Computed values

| crystal | space group | system | theory | remark | result | lab value |
|---|---|---|---|---|---|---|
| cubic Ge2In2O7 | - | Pb substitutional on In, 1 in 8 | AM05 | doubtful: it includes the strain energy of another functional's geometry | substitution energy 1.87 eV | - |
| ordered NbAs0.5P0.5 | Imm2 | (010) surface, 6.8 Å film | DFT (PBE) | doubtful: it includes the strain energy of another functional's geometry | γ_surf 2.39 J/m^2 | - |
| CuPt-ordered Ga0.5Al0.5As | - | (11-20) surface, 8.0 Å film | DFT (LDA) | - | VBM depth below vacuum 5.27 eV | - |
| ordered Hf0.5Ti0.5O2 | I41/a | - | SevenNet-l3i5 (machine-learned potential) | - | ΔHf -3.27 eV/atom | HfTiO4 (orthorhombic alpha-PbO2 type, disordered, Pbcn): formation enthalpy -2034 kJ/mol (powder, 298 K, oxide-melt solution calorimetry with tabulated oxide enthalpies) |
| AlB2-type B2Ta | P6/mmm | - | DFT (PBEsol) | - | lattice parameter a 3.089 Å; cell parameter along the c axis 3.284 Å; mass density 12.39 g/cc; mean NN distance 1.997 Å; minimum interatomic distance 1.784 Å | a = 3.078 Å (hexagonal), density 12.6 g/cm³ (AlB2 type, X-ray density) |
| CoNi2Si6 | I4/mmm | (100) surface, 7.6 Å film | PW91 | - | computed electronic band gap 0.00 eV | - |
| LaOS | Cmce | (110) surface, 10.7 Å film | HSE06+D3(BJ) | - | VBM depth below vacuum 4.17 eV | - |
| ClO3Rb | R3m | neutral O vacancy, 35-atom cell, from the pure elements | SevenNet-0 (machine-learned potential) | - | E_form 0.81 eV | - |
| BiSbSeTe2 | P21/m | atomically thin sheet, 2 layers | PBE+D3(BJ) | - | VBM depth below vacuum 4.97 eV | - |
| O2Sn | P3221 | (0001) surface, 10.6 Å film | HSE06@PBE | - | conduction band minimum below the vacuum level 5.53 eV | O2Sn (P42/mnm): electron affinity 4.8 eV |
| PtAg2Au3 | P4mm | - | DFT (LDA) | - | lattice parameter a 2.820 Å; cell parameter along the c axis 12.15 Å; mass density 17.22 g/cc; mean NN distance 2.809 Å; average distance between Ag and its 12 nearest neighbours 2.823 Å | - |
| In3PSb2 | Imm2 | (010) surface, 20.1 Å film | HSE06+D3(BJ) | - | computed Eg (direct) 0.874 eV | - |